potassium niobium oxide in P4mm by r2SCAN → computed direct gap E$_g$^dir 2.90 eV
zinc(II) selenide by r2SCAN → volume per atom 23 A^3/atom; vs experiment: volume = 22.55 Å³/atom (diffraction)
α-lithium ferrophosphate by r2SCAN → largest atomic magnetic moment 3.39 Bohr magnetons, μ_0M_s 0.00 T, E(lowest non-FM order) − E(FM) -20 meV per magnetic atom; vs experiment: ordered moment = 4.09 μB (for Fe), saturation moment per atom = 0.6286 μB (orthorhombic olivine, single crystal, in a saturating field, 5 K, pulsed-field magnetization)
AlN in F-43m, start: r²SCAN by G₀W₀@r2SCAN → minimum direct G0W0 band gap (r2SCAN starting point) 6.31 eV, energy of the minimum direct gap above E$_g$ in r²SCAN-based G₀W₀ 0.95 eV; vs experiment: AlN (F-43m): smallest direct gap = 5.93 eV (film, spectroscopic ellipsometry)